Relaxed structures from a DFT study of Cr on Si's site in Si (Fd-3m)

They can include metastable forms and reference structures, such as a clean host or a free molecule. Learned potentials proposed many of the starting structures, and made any amorphous part.

A periodic cell (CrSi127, charge -1, atomic moments summing to 2.5 μB), relaxed in r2SCAN:
128
Lattice="10.8887 -10.8887 0 10.8887 0 10.8887 0 -10.8887 10.8887" pbc="T T T"
Si 7.488 -6.124 2.031
Si 4.761 -3.397 2.029
Si 2.018 -0.66 2.023
Si 10.209 -8.847 2.07
Si 11.576 -12.919 3.386
Si 8.846 -10.202 3.4
Si 6.129 -7.484 3.398
Si 3.404 -4.759 3.397
Si 10.206 -11.572 4.754
Si 7.487 -8.851 4.759
Si 12.933 -8.845 4.753
Si 4.764 -6.123 4.759
Si 10.216 -6.122 4.76
Si 2.036 -3.395 4.751
Si 7.487 -3.4 4.758
Si 4.759 -0.671 4.752
Si 11.576 -15.644 6.115
Si 8.85 -12.929 6.124
Si 14.29 -12.926 6.112
Si 6.133 -10.202 6.117
Si 11.569 -10.208 6.112
Si 3.406 -7.485 6.125
Si 8.851 -7.486 6.114
Si 6.127 -4.763 6.119
Si 10.209 -14.295 7.484
Si 7.485 -11.569 7.483
Si 12.93 -11.567 7.478
Si 4.78 -8.849 7.474
Si 10.211 -8.848 7.478
Si 15.657 -8.847 7.484
Si 2.041 -6.113 7.476
Si 7.491 -6.127 7.479
Si 12.931 -6.122 7.483
Si 4.762 -3.398 7.477
Si 10.213 -3.415 7.475
Si 7.479 -0.677 7.478
Si 11.594 -18.367 8.846
Si 14.295 -15.647 8.843
Si 11.571 -12.929 8.842
Si 17.011 -12.931 8.843
Si 3.419 -10.191 8.839
Si 8.849 -10.207 8.842
Si 14.291 -10.208 8.842
Si 6.131 -7.484 8.843
Si 11.569 -7.486 8.842
Si 8.848 -4.766 8.842
Si 8.854 -15.658 8.853
Si 6.125 -12.926 8.851
Si 10.215 -17.025 10.212
Si 7.489 -14.292 10.208
Si 12.931 -14.29 10.207
Si 4.758 -11.566 10.209
Si 10.209 -11.569 10.206
Si 15.652 -11.568 10.207
Si 18.388 -8.853 10.212
Si 2.134 -8.777 10.181
Si 7.489 -8.847 10.207
Si 12.931 -8.846 10.206
Si 4.786 -6.104 10.207
Si 10.21 -6.125 10.207
Si 15.655 -6.125 10.208
Si 7.472 -3.418 10.206
Si 12.928 -3.395 10.209
Si 10.152 -0.763 10.192
Cr 11.551 -21.059 11.464
Si 8.858 -18.383 11.584
Si 14.327 -18.339 11.563
Si 6.125 -15.65 11.57
Si 11.574 -15.656 11.568
Si 17.017 -15.65 11.57
Si 19.706 -12.961 11.564
Si 3.39 -12.917 11.577
Si 8.849 -12.929 11.571
Si 14.293 -12.93 11.57
Si 6.122 -10.204 11.567
Si 11.57 -10.207 11.569
Si 17.018 -10.211 11.569
Si 8.848 -7.485 11.57
Si 14.292 -7.485 11.571
Si 11.566 -4.759 11.568
Si 12.934 -17.017 12.932
Si 10.213 -14.292 12.93
Si 15.653 -14.292 12.934
Si 7.486 -11.564 12.929
Si 12.931 -11.569 12.933
Si 18.378 -11.573 12.932
Si 4.762 -8.843 12.932
Si 10.209 -8.847 12.933
Si 15.655 -8.85 12.93
Si 7.487 -6.125 12.935
Si 12.927 -6.123 12.93
Si 10.204 -3.401 12.933
Si 14.279 -21.103 14.273
Si 11.563 -18.372 14.29
Si 17.016 -18.377 14.294
Si 8.848 -15.654 14.287
Si 14.289 -15.652 14.293
Si 19.738 -15.654 14.295
Si 6.121 -12.929 14.285
Si 11.571 -12.93 14.296
Si 17.013 -12.927 14.293
Si 8.848 -10.207 14.296
Si 14.293 -10.208 14.295
Si 11.57 -7.485 14.296
Si 15.652 -17.014 15.655
Si 12.933 -14.291 15.66
Si 18.374 -14.292 15.655
Si 10.212 -11.566 15.658
Si 15.653 -11.57 15.66
Si 7.489 -8.845 15.66
Si 12.929 -8.848 15.658
Si 10.208 -6.126 15.661
Si 17.009 -21.101 17.006
Si 14.29 -18.378 17.012
Si 19.745 -18.382 17.028
Si 11.565 -15.656 17.008
Si 17.013 -15.653 17.018
Si 8.848 -12.931 17.014
Si 14.285 -12.922 17.025
Si 11.571 -10.208 17.026
Si 18.377 -17.016 18.38
Si 15.651 -14.289 18.38
Si 12.926 -11.564 18.396
Si 10.216 -8.853 18.398
Si 19.735 -21.121 19.739
Si 17.02 -18.381 19.742
Si 14.288 -15.651 19.74
Si 11.554 -12.942 19.73

A periodic cell (CrSi53, charge +1, net moment 3 μB), relaxed in HSE06 with forces of up to 0.13 eV/Å left:
54
Lattice="8.1665 -8.1665 0 8.1665 0 8.1665 0 -8.1665 8.1665" pbc="T T T"
Si 4.756 -3.41 2.083
Si 7.31 -5.961 2.159
Si 2.204 -0.858 2.159
Si 8.817 -10.254 3.418
Si 6.077 -7.51 3.419
Si 3.376 -4.789 3.406
Si 7.484 -8.847 4.76
Si 4.73 -6.129 4.797
Si 10.195 -6.14 4.764
Si 2.038 -3.435 4.797
Si 7.471 -3.391 4.795
Si 4.775 -0.694 4.796
Si 8.828 -12.964 6.142
Si 6.117 -10.213 6.104
Si 11.563 -10.22 6.133
Si 3.366 -7.498 6.144
Si 8.838 -7.494 6.126
Si 6.111 -4.771 6.132
Si 7.492 -11.551 7.464
Si 10.199 -8.854 7.482
Si 4.779 -8.839 7.464
Si 1.995 -6.166 7.52
Si 7.478 -6.133 7.483
Si 12.9 -6.147 7.467
Si 4.752 -3.414 7.497
Si 10.187 -3.435 7.466
Si 7.502 -0.668 7.505
Si 11.548 -12.95 8.823
Si 6.076 -12.895 8.77
Si 3.436 -10.257 8.77
Si 8.843 -10.21 8.848
Si 14.288 -10.211 8.823
Si 6.122 -7.49 8.848
Si 11.555 -7.499 8.848
Si 8.834 -4.777 8.848
Cr 8.826 -15.673 9.121
Si 10.214 -11.57 10.188
Si 12.919 -8.864 10.19
Si 7.486 -8.846 10.201
Si 4.761 -6.12 10.188
Si 10.191 -6.142 10.202
Si 7.465 -3.415 10.189
Si 11.598 -15.639 11.583
Si 8.865 -12.902 11.583
Si 14.283 -12.938 11.563
Si 6.133 -10.199 11.574
Si 11.562 -10.214 11.563
Si 8.838 -7.495 11.575
Si 12.923 -11.576 12.914
Si 10.205 -8.855 12.922
Si 7.476 -6.13 12.922
Si 14.306 -15.652 14.304
Si 11.562 -12.94 14.272
Si 8.852 -10.196 14.302

A periodic cell (CrSi53, charge -1, net moment 3 μB), relaxed in HSE06:
54
Lattice="8.1665 -8.1665 0 8.1665 0 8.1665 0 -8.1665 8.1665" pbc="T T T"
Si 7.469 -6.123 2.034
Si 4.765 -3.401 2.027
Si 2.043 -0.694 2.032
Si 8.855 -10.206 3.391
Si 6.125 -7.476 3.392
Si 3.405 -4.759 3.41
Si 7.487 -8.845 4.74
Si 10.206 -6.127 4.742
Si 4.77 -6.136 4.753
Si 2.029 -3.396 4.754
Si 7.501 -3.404 4.759
Si 4.762 -0.666 4.757
Si 8.883 -12.925 6.134
Si 6.131 -10.202 6.122
Si 11.572 -10.211 6.12
Si 8.846 -7.486 6.117
Si 3.411 -7.448 6.133
Si 6.122 -4.761 6.119
Si 7.496 -11.569 7.471
Si 4.764 -8.837 7.47
Si 10.209 -8.847 7.475
Si 7.486 -6.123 7.476
Si 12.929 -6.13 7.473
Si 2.14 -6.031 7.479
Si 4.764 -3.403 7.482
Si 10.203 -3.405 7.472
Si 7.407 -0.755 7.517
Cr 8.858 -15.637 8.76
Si 6.127 -12.931 8.832
Si 11.608 -12.893 8.845
Si 3.401 -10.206 8.832
Si 14.251 -10.247 8.85
Si 6.127 -7.486 8.85
Si 8.847 -10.206 8.851
Si 11.567 -7.486 8.85
Si 8.847 -4.765 8.851
Si 10.214 -11.567 10.203
Si 12.927 -8.851 10.207
Si 7.488 -8.844 10.213
Si 4.766 -6.121 10.204
Si 10.208 -6.125 10.212
Si 7.48 -3.405 10.206
Si 11.563 -15.662 11.554
Si 8.839 -12.937 11.554
Si 14.302 -12.943 11.584
Si 6.123 -10.211 11.577
Si 11.556 -10.198 11.583
Si 8.848 -7.485 11.59
Si 12.932 -11.568 12.924
Si 10.206 -8.838 12.96
Si 7.493 -6.129 12.96
Si 14.293 -15.681 14.311
Si 11.564 -12.936 14.285
Si 8.821 -10.203 14.312

A periodic cell (CrSi53, charge +2), relaxed in HSE06 with forces of up to 0.16 eV/Å left:
54
Lattice="8.1665 -8.1665 0 8.1665 0 8.1665 0 -8.1665 8.1665" pbc="T T T"
Cr 8.429 -7.897 1.198
Si 7.451 -5.92 2.069
Si 4.76 -3.406 2.09
Si 2.243 -0.714 2.064
Si 8.827 -10.196 3.375
Si 6.133 -7.501 3.38
Si 3.383 -4.782 3.407
Si 7.502 -8.828 4.751
Si 4.722 -6.11 4.802
Si 10.204 -6.131 4.77
Si 2.055 -3.442 4.802
Si 7.454 -3.388 4.783
Si 4.778 -0.71 4.782
Si 6.132 -10.199 6.088
Si 11.561 -10.212 6.135
Si 8.849 -7.483 6.132
Si 6.12 -4.772 6.136
Si 8.802 -13.009 6.197
Si 3.322 -7.524 6.198
Si 7.541 -0.627 7.387
Si 7.492 -11.534 7.457
Si 4.797 -8.839 7.457
Si 10.206 -8.847 7.479
Si 7.486 -6.127 7.479
Si 12.905 -6.135 7.472
Si 4.727 -3.438 7.476
Si 10.201 -3.431 7.472
Si 1.783 -6.381 7.707
Si 6.075 -12.873 8.765
Si 3.46 -10.257 8.764
Si 8.847 -10.201 8.847
Si 14.312 -10.19 8.845
Si 6.131 -7.485 8.847
Si 11.561 -7.488 8.846
Si 8.846 -4.772 8.845
Si 11.485 -13.014 8.852
Si 10.226 -11.548 10.184
Si 7.49 -8.842 10.194
Si 12.932 -8.842 10.181
Si 4.783 -6.108 10.185
Si 10.201 -6.132 10.197
Si 7.489 -3.403 10.181
Si 11.634 -15.597 11.611
Si 8.908 -12.864 11.613
Si 14.293 -12.909 11.558
Si 6.139 -10.193 11.567
Si 11.591 -10.204 11.557
Si 8.844 -7.489 11.563
Si 12.931 -11.568 12.915
Si 10.222 -8.844 12.895
Si 7.486 -6.113 12.894
Si 14.284 -15.603 14.262
Si 11.571 -12.932 14.278
Si 8.903 -10.218 14.262

A periodic cell (CrSi53, charge +2, net moment 4 μB), relaxed in HSE06:
54
Lattice="8.1665 -8.1665 0 8.1665 0 8.1665 0 -8.1665 8.1665" pbc="T T T"
Si 4.756 -3.409 2.09
Si 7.279 -5.927 2.237
Si 2.238 -0.89 2.237
Si 8.792 -10.257 3.432
Si 6.075 -7.533 3.433
Si 3.379 -4.787 3.406
Si 7.485 -8.845 4.781
Si 4.729 -6.122 4.792
Si 10.197 -6.137 4.782
Si 2.046 -3.436 4.792
Si 7.456 -3.393 4.778
Si 4.773 -0.708 4.778
Si 8.817 -12.957 6.14
Si 6.115 -10.215 6.119
Si 11.562 -10.216 6.131
Si 3.372 -7.509 6.142
Si 8.841 -7.491 6.137
Si 6.115 -4.771 6.131
Si 7.406 -0.763 7.404
Si 7.495 -11.549 7.473
Si 10.203 -8.853 7.48
Si 4.781 -8.836 7.473
Si 2.016 -6.147 7.493
Si 7.479 -6.129 7.479
Si 12.899 -6.143 7.479
Si 4.743 -3.422 7.483
Si 10.192 -3.437 7.478
Si 11.546 -12.952 8.836
Si 6.094 -12.905 8.781
Si 3.426 -10.239 8.78
Si 8.844 -10.203 8.846
Si 14.271 -10.229 8.846
Si 6.128 -7.488 8.846
Si 11.551 -7.494 8.847
Si 8.838 -4.781 8.847
Cr 8.787 -15.712 9.065
Si 10.22 -11.553 10.18
Si 12.908 -8.858 10.186
Si 7.493 -8.839 10.194
Si 4.776 -6.115 10.181
Si 10.194 -6.137 10.2
Si 7.472 -3.427 10.186
Si 11.601 -15.602 11.584
Si 8.903 -12.898 11.583
Si 14.279 -12.931 11.569
Si 6.141 -10.191 11.56
Si 11.571 -10.217 11.568
Si 8.842 -7.491 11.567
Si 12.924 -11.574 12.924
Si 10.214 -8.844 12.905
Si 7.486 -6.121 12.905
Si 14.296 -15.616 14.283
Si 11.567 -12.935 14.285
Si 8.89 -10.206 14.282

A periodic cell (CrSi53, charge -2, net moment 4 μB), relaxed in HSE06:
54
Lattice="8.1665 -8.1665 0 8.1665 0 8.1665 0 -8.1665 8.1665" pbc="T T T"
Si 4.763 -3.403 2.011
Si 7.512 -6.144 2.094
Si 2.026 -0.65 2.094
Si 8.87 -10.202 3.415
Si 6.127 -7.463 3.416
Si 3.408 -4.758 3.412
Si 7.485 -8.847 4.755
Si 4.759 -6.139 4.763
Si 10.215 -6.118 4.76
Si 2.026 -3.407 4.763
Si 7.5 -3.4 4.759
Si 4.767 -0.666 4.759
Si 8.883 -12.936 6.122
Si 6.125 -10.208 6.133
Si 11.58 -10.22 6.123
Si 3.398 -7.451 6.12
Si 8.849 -7.485 6.127
Si 6.112 -4.753 6.125
Si 7.446 -0.715 7.43
Si 7.493 -11.588 7.476
Si 10.216 -8.852 7.479
Si 4.746 -8.839 7.475
Si 2.067 -6.104 7.453
Si 7.481 -6.118 7.478
Si 12.952 -6.129 7.476
Si 4.76 -3.405 7.509
Si 10.204 -3.38 7.477
Cr 8.831 -15.668 8.818
Si 11.56 -12.941 8.804
Si 8.85 -10.218 8.849
Si 14.297 -10.2 8.802
Si 6.116 -7.483 8.85
Si 11.58 -7.486 8.849
Si 8.845 -4.752 8.849
Si 6.157 -12.961 8.871
Si 3.373 -10.174 8.871
Si 10.214 -11.594 10.198
Si 7.483 -8.85 10.202
Si 12.962 -8.844 10.196
Si 4.74 -6.12 10.198
Si 10.212 -6.119 10.202
Si 7.489 -3.368 10.196
Si 11.571 -15.665 11.585
Si 8.834 -12.931 11.583
Si 14.3 -12.93 11.55
Si 6.119 -10.215 11.575
Si 11.569 -10.2 11.551
Si 8.847 -7.485 11.572
Si 12.934 -11.566 12.913
Si 10.213 -8.847 12.932
Si 7.486 -6.119 12.932
Si 14.291 -15.682 14.278
Si 11.575 -12.923 14.302
Si 8.816 -10.207 14.279

A periodic cell (CrSi53, charge +2, net moment 2 μB), relaxed in HSE06:
54
Lattice="8.1665 -8.1665 0 8.1665 0 8.1665 0 -8.1665 8.1665" pbc="T T T"
Si 4.765 -3.401 2.067
Si 7.312 -5.942 2.161
Si 2.222 -0.857 2.161
Si 8.826 -10.245 3.407
Si 6.087 -7.5 3.407
Si 3.393 -4.772 3.401
Si 10.203 -6.133 4.75
Si 7.495 -8.834 4.75
Si 4.741 -6.126 4.792
Si 2.04 -3.424 4.791
Si 7.488 -3.382 4.788
Si 4.786 -0.678 4.788
Si 8.841 -12.957 6.13
Si 6.13 -10.201 6.083
Si 11.574 -10.212 6.113
Si 3.375 -7.487 6.132
Si 8.849 -7.484 6.109
Si 6.12 -4.759 6.114
Si 7.498 -11.543 7.455
Si 4.787 -8.833 7.456
Si 10.212 -8.845 7.478
Si 2.007 -6.156 7.504
Si 7.487 -6.122 7.478
Si 12.911 -6.132 7.457
Si 4.762 -3.403 7.493
Si 10.202 -3.425 7.457
Si 7.507 -0.663 7.485
Si 6.09 -12.889 8.761
Si 11.555 -12.944 8.795
Si 3.442 -10.244 8.761
Si 8.849 -10.201 8.826
Si 14.3 -10.199 8.798
Si 6.131 -7.485 8.826
Si 11.567 -7.483 8.827
Si 8.848 -4.766 8.827
Cr 8.833 -15.666 9.114
Si 10.223 -11.566 10.182
Si 12.934 -8.853 10.184
Si 7.49 -8.843 10.207
Si 4.764 -6.113 10.182
Si 10.208 -6.124 10.207
Si 7.477 -3.401 10.184
Si 14.296 -12.933 11.538
Si 11.569 -10.201 11.538
Si 11.609 -15.632 11.572
Si 8.874 -12.891 11.571
Si 6.136 -10.197 11.567
Si 8.848 -7.484 11.554
Si 12.932 -11.567 12.906
Si 10.215 -8.846 12.922
Si 7.484 -6.12 12.922
Si 14.316 -15.644 14.294
Si 11.567 -12.933 14.251
Si 8.861 -10.186 14.291

A periodic cell (CrSi53, charge +1, net moment 3 μB), relaxed in DD-RSH-CAM:
54
Lattice="8.1665 -8.1665 0 8.1665 0 8.1665 0 -8.1665 8.1665" pbc="T T T"
Si 4.755 -3.411 2.078
Si 7.264 -5.916 2.2
Si 2.249 -0.904 2.2
Si 8.814 -10.261 3.42
Si 6.069 -7.512 3.421
Si 3.379 -4.787 3.41
Si 7.491 -8.839 4.752
Si 4.722 -6.136 4.799
Si 10.187 -6.147 4.751
Si 2.03 -3.444 4.798
Si 7.476 -3.381 4.797
Si 4.787 -0.689 4.797
Si 6.123 -10.206 6.097
Si 11.565 -10.223 6.124
Si 8.839 -7.494 6.13
Si 6.109 -4.767 6.125
Si 8.829 -12.971 6.15
Si 3.358 -7.498 6.152
Si 7.495 -11.546 7.457
Si 10.203 -8.858 7.475
Si 4.783 -8.835 7.458
Si 1.992 -6.171 7.524
Si 7.474 -6.13 7.474
Si 12.896 -6.147 7.462
Si 4.752 -3.413 7.493
Si 10.186 -3.44 7.461
Si 7.501 -0.669 7.504
Si 11.546 -12.952 8.815
Si 6.079 -12.895 8.756
Si 3.436 -10.254 8.756
Si 8.841 -10.206 8.847
Si 14.29 -10.21 8.817
Si 6.126 -7.492 8.848
Si 11.55 -7.495 8.847
Si 8.836 -4.782 8.846
Cr 8.824 -15.676 9.177
Si 10.214 -11.568 10.18
Si 12.918 -8.863 10.18
Si 7.485 -8.847 10.203
Si 4.761 -6.121 10.18
Si 10.193 -6.138 10.203
Si 7.467 -3.417 10.18
Si 11.607 -15.639 11.585
Si 8.866 -12.893 11.584
Si 14.282 -12.937 11.56
Si 6.131 -10.202 11.574
Si 11.564 -10.215 11.561
Si 8.839 -7.493 11.576
Si 12.922 -11.577 12.914
Si 10.206 -8.855 12.92
Si 7.475 -6.128 12.92
Si 14.312 -15.65 14.311
Si 11.554 -12.948 14.264
Si 8.854 -10.19 14.309

A periodic cell (CrSi53, charge -1, net moment 3 μB), relaxed in DD-RSH-CAM:
54
Lattice="8.1665 -8.1665 0 8.1665 0 8.1665 0 -8.1665 8.1665" pbc="T T T"
Si 7.452 -6.105 2.048
Si 4.765 -3.401 2.031
Si 2.06 -0.712 2.045
Si 8.853 -10.21 3.395
Si 6.121 -7.478 3.396
Si 3.404 -4.76 3.41
Si 7.487 -8.845 4.741
Si 10.207 -6.127 4.743
Si 4.77 -6.135 4.752
Si 2.03 -3.396 4.754
Si 7.499 -3.404 4.759
Si 4.761 -0.667 4.757
Si 8.885 -12.922 6.131
Si 6.131 -10.202 6.121
Si 11.571 -10.209 6.12
Si 8.846 -7.486 6.118
Si 3.414 -7.446 6.13
Si 6.123 -4.763 6.12
Si 7.497 -11.568 7.469
Si 4.765 -8.836 7.468
Si 10.208 -8.846 7.476
Si 7.487 -6.124 7.476
Si 12.928 -6.131 7.47
Si 2.155 -6.016 7.467
Si 4.764 -3.402 7.478
Si 10.202 -3.406 7.47
Si 7.393 -0.77 7.507
Cr 8.859 -15.636 8.759
Si 6.12 -12.925 8.828
Si 11.614 -12.887 8.846
Si 3.407 -10.212 8.828
Si 6.127 -7.486 8.85
Si 14.245 -10.253 8.851
Si 8.847 -10.206 8.851
Si 11.567 -7.486 8.851
Si 8.846 -4.765 8.852
Si 10.215 -11.566 10.203
Si 12.926 -8.852 10.206
Si 7.489 -8.843 10.212
Si 4.767 -6.12 10.204
Si 10.207 -6.126 10.212
Si 7.478 -3.406 10.206
Si 11.567 -15.66 11.557
Si 8.841 -12.933 11.558
Si 14.302 -12.944 11.585
Si 6.124 -10.209 11.578
Si 11.556 -10.197 11.585
Si 8.848 -7.485 11.591
Si 12.932 -11.568 12.923
Si 10.206 -8.838 12.962
Si 7.493 -6.129 12.962
Si 14.291 -15.683 14.308
Si 11.564 -12.936 14.284
Si 8.819 -10.206 14.31

A periodic cell (CrSi53, charge +2), relaxed in DD-RSH-CAM with forces of up to 0.20 eV/Å left:
54
Lattice="8.1665 -8.1665 0 8.1665 0 8.1665 0 -8.1665 8.1665" pbc="T T T"
Cr 8.42 -7.752 1.282
Si 4.759 -3.397 2.103
Si 2.276 -0.826 2.119
Si 7.293 -5.801 2.204
Si 8.825 -10.217 3.362
Si 6.11 -7.502 3.381
Si 3.379 -4.793 3.402
Si 7.505 -8.836 4.743
Si 4.723 -6.12 4.808
Si 10.206 -6.143 4.758
Si 2.066 -3.449 4.811
Si 7.458 -3.37 4.808
Si 4.793 -0.697 4.798
Si 6.123 -10.202 6.077
Si 11.571 -10.213 6.132
Si 8.847 -7.486 6.119
Si 6.113 -4.771 6.135
Si 8.808 -13.002 6.172
Si 3.316 -7.499 6.184
Si 7.5 -11.529 7.444
Si 4.793 -8.828 7.444
Si 10.205 -8.847 7.468
Si 12.912 -6.15 7.457
Si 7.486 -6.131 7.472
Si 4.715 -3.452 7.493
Si 10.208 -3.449 7.46
Si 7.552 -0.669 7.451
Si 1.853 -6.309 7.649
Si 6.059 -12.855 8.74
Si 3.465 -10.264 8.744
Si 11.486 -13.011 8.841
Si 8.845 -10.196 8.837
Si 14.306 -10.212 8.805
Si 6.13 -7.488 8.838
Si 11.565 -7.493 8.835
Si 8.848 -4.779 8.837
Si 10.223 -11.542 10.175
Si 12.937 -8.857 10.161
Si 7.497 -8.835 10.19
Si 4.775 -6.121 10.179
Si 10.202 -6.141 10.186
Si 7.48 -3.419 10.169
Si 11.626 -15.628 11.589
Si 14.291 -12.928 11.551
Si 8.912 -12.849 11.619
Si 6.149 -10.183 11.57
Si 11.591 -10.2 11.55
Si 8.85 -7.488 11.564
Si 12.932 -11.574 12.897
Si 10.223 -8.848 12.897
Si 7.481 -6.127 12.898
Si 14.333 -15.64 14.301
Si 11.581 -12.944 14.261
Si 8.906 -10.208 14.284

A periodic cell (CrSi53, charge +2, net moment 4 μB), relaxed in DD-RSH-CAM with forces of up to 0.11 eV/Å left:
54
Lattice="8.1665 -8.1665 0 8.1665 0 8.1665 0 -8.1665 8.1665" pbc="T T T"
Si 4.757 -3.409 2.09
Si 7.246 -5.888 2.259
Si 2.27 -0.919 2.252
Si 8.792 -10.257 3.427
Si 6.069 -7.533 3.433
Si 3.376 -4.788 3.405
Si 7.484 -8.845 4.774
Si 4.723 -6.123 4.795
Si 10.197 -6.14 4.775
Si 2.046 -3.439 4.795
Si 7.455 -3.393 4.78
Si 4.778 -0.707 4.783
Si 8.822 -12.96 6.147
Si 6.114 -10.215 6.112
Si 11.561 -10.215 6.13
Si 8.84 -7.492 6.128
Si 6.114 -4.774 6.13
Si 3.366 -7.503 6.151
Si 7.41 -0.767 7.4
Si 7.499 -11.542 7.468
Si 4.786 -8.831 7.468
Si 10.202 -8.85 7.475
Si 2.004 -6.158 7.509
Si 7.481 -6.131 7.475
Si 12.897 -6.147 7.477
Si 4.744 -3.422 7.48
Si 10.19 -3.443 7.475
Si 11.543 -12.955 8.827
Si 6.089 -12.896 8.769
Si 3.433 -10.244 8.768
Si 8.849 -10.202 8.846
Si 14.27 -10.23 8.842
Si 6.128 -7.484 8.846
Si 11.55 -7.497 8.848
Si 8.834 -4.782 8.848
Cr 8.781 -15.715 9.113
Si 10.226 -11.553 10.177
Si 12.91 -8.86 10.184
Si 7.494 -8.837 10.19
Si 4.775 -6.11 10.178
Si 10.193 -6.138 10.197
Si 7.469 -3.426 10.185
Si 11.606 -15.606 11.581
Si 8.904 -12.893 11.581
Si 14.283 -12.934 11.571
Si 6.143 -10.189 11.559
Si 11.569 -10.213 11.57
Si 8.842 -7.491 11.567
Si 12.926 -11.574 12.917
Si 10.214 -8.84 12.908
Si 7.491 -6.121 12.909
Si 14.302 -15.618 14.286
Si 11.571 -12.935 14.278
Si 8.89 -10.207 14.281

A periodic cell (CrSi53, charge -2, net moment 4 μB), relaxed in DD-RSH-CAM:
54
Lattice="8.1665 -8.1665 0 8.1665 0 8.1665 0 -8.1665 8.1665" pbc="T T T"
Si 4.763 -3.403 2.013
Si 7.499 -6.129 2.104
Si 2.04 -0.663 2.104
Si 8.87 -10.205 3.419
Si 6.125 -7.463 3.42
Si 3.407 -4.759 3.412
Si 7.485 -8.847 4.755
Si 4.759 -6.139 4.764
Si 10.216 -6.118 4.761
Si 2.027 -3.407 4.763
Si 7.499 -3.401 4.76
Si 4.766 -0.667 4.76
Si 8.881 -12.932 6.119
Si 6.125 -10.208 6.133
Si 11.579 -10.219 6.125
Si 3.403 -7.452 6.118
Si 8.849 -7.485 6.127
Si 6.112 -4.754 6.126
Si 2.081 -6.09 7.438
Si 7.431 -0.73 7.413
Si 7.492 -11.587 7.476
Si 10.215 -8.851 7.48
Si 4.747 -8.84 7.475
Si 7.482 -6.118 7.479
Si 12.951 -6.127 7.476
Si 4.76 -3.405 7.508
Si 10.205 -3.38 7.477
Cr 8.83 -15.67 8.812
Si 11.564 -12.937 8.805
Si 8.85 -10.218 8.85
Si 14.293 -10.204 8.803
Si 6.116 -7.483 8.85
Si 11.58 -7.485 8.849
Si 8.845 -4.751 8.849
Si 6.152 -12.956 8.871
Si 3.378 -10.179 8.871
Si 10.213 -11.593 10.198
Si 7.484 -8.85 10.202
Si 12.962 -8.843 10.196
Si 4.741 -6.121 10.199
Si 10.212 -6.12 10.202
Si 7.489 -3.369 10.197
Si 11.575 -15.665 11.59
Si 8.835 -12.927 11.588
Si 14.3 -12.93 11.55
Si 6.119 -10.214 11.575
Si 11.569 -10.2 11.551
Si 8.847 -7.485 11.572
Si 12.934 -11.566 12.912
Si 10.214 -8.847 12.931
Si 7.485 -6.118 12.931
Si 14.285 -15.68 14.274
Si 11.575 -12.923 14.302
Si 8.818 -10.212 14.276

A periodic cell (CrSi53, charge +2, net moment 2 μB), relaxed in DD-RSH-CAM:
54
Lattice="8.1665 -8.1665 0 8.1665 0 8.1665 0 -8.1665 8.1665" pbc="T T T"
Si 4.765 -3.401 2.068
Si 7.287 -5.914 2.188
Si 2.25 -0.883 2.188
Si 8.823 -10.248 3.411
Si 6.083 -7.502 3.41
Si 3.394 -4.772 3.404
Si 7.497 -8.831 4.75
Si 4.739 -6.128 4.793
Si 10.202 -6.134 4.75
Si 2.038 -3.426 4.792
Si 7.49 -3.381 4.788
Si 4.787 -0.675 4.788
Si 8.843 -12.96 6.13
Si 6.131 -10.2 6.082
Si 11.575 -10.212 6.112
Si 3.371 -7.485 6.132
Si 8.849 -7.484 6.112
Si 6.119 -4.758 6.112
Si 7.502 -11.542 7.452
Si 4.788 -8.829 7.453
Si 10.213 -8.846 7.477
Si 2.002 -6.16 7.504
Si 7.486 -6.12 7.476
Si 12.911 -6.134 7.455
Si 4.76 -3.405 7.491
Si 10.199 -3.426 7.454
Si 7.501 -0.669 7.473
Si 6.089 -12.887 8.755
Si 11.551 -12.948 8.786
Si 3.445 -10.245 8.754
Si 8.849 -10.2 8.826
Si 14.301 -10.199 8.79
Si 6.133 -7.485 8.826
Si 11.566 -7.482 8.828
Si 8.849 -4.767 8.828
Cr 8.825 -15.675 9.142
Si 10.225 -11.567 10.176
Si 12.937 -8.853 10.178
Si 7.489 -8.844 10.208
Si 4.763 -6.111 10.177
Si 10.208 -6.123 10.207
Si 7.476 -3.398 10.179
Si 14.295 -12.931 11.533
Si 11.571 -10.201 11.533
Si 11.613 -15.627 11.575
Si 8.88 -12.886 11.574
Si 6.136 -10.197 11.57
Si 8.848 -7.484 11.554
Si 12.933 -11.567 12.905
Si 10.217 -8.846 12.918
Si 7.484 -6.118 12.918
Si 14.317 -15.643 14.29
Si 11.567 -12.934 14.251
Si 8.862 -10.184 14.288

A periodic cell (CrSi53, charge +2, net moment 4 μB), relaxed in DD-RSH-CAM:
54
Lattice="8.1665 -8.1665 0 8.1665 0 8.1665 0 -8.1665 8.1665" pbc="T T T"
Si 4.765 -3.401 2.085
Si 7.252 -5.885 2.243
Si 2.279 -0.915 2.241
Si 8.799 -10.249 3.413
Si 6.082 -7.528 3.415
Si 3.385 -4.781 3.398
Si 7.495 -8.836 4.761
Si 4.738 -6.113 4.782
Si 10.204 -6.131 4.764
Si 2.056 -3.428 4.782
Si 7.467 -3.381 4.776
Si 4.786 -0.696 4.776
Si 8.822 -12.951 6.128
Si 6.124 -10.207 6.099
Si 11.573 -10.211 6.12
Si 3.379 -7.504 6.13
Si 8.848 -7.484 6.121
Si 6.12 -4.76 6.12
Si 7.443 -0.726 7.42
Si 7.506 -11.536 7.456
Si 4.794 -8.826 7.455
Si 10.213 -8.846 7.461
Si 2.04 -6.124 7.469
Si 7.486 -6.12 7.46
Si 12.903 -6.136 7.462
Si 4.759 -3.407 7.474
Si 10.198 -3.433 7.462
Si 6.092 -12.887 8.758
Si 11.559 -12.94 8.821
Si 3.445 -10.241 8.757
Si 8.854 -10.193 8.835
Si 14.288 -10.211 8.829
Si 6.139 -7.478 8.835
Si 11.558 -7.489 8.836
Si 8.843 -4.775 8.836
Cr 8.82 -15.678 9.11
Si 10.23 -11.546 10.164
Si 12.917 -8.855 10.171
Si 7.498 -8.834 10.183
Si 4.784 -6.106 10.165
Si 10.202 -6.13 10.186
Si 7.476 -3.418 10.171
Si 11.614 -15.597 11.573
Si 8.91 -12.886 11.571
Si 14.292 -12.926 11.555
Si 6.148 -10.184 11.558
Si 11.575 -10.206 11.555
Si 8.849 -7.483 11.557
Si 12.933 -11.566 12.902
Si 10.219 -8.838 12.894
Si 7.492 -6.117 12.895
Si 14.31 -15.612 14.28
Si 11.576 -12.926 14.267
Si 8.895 -10.192 14.278
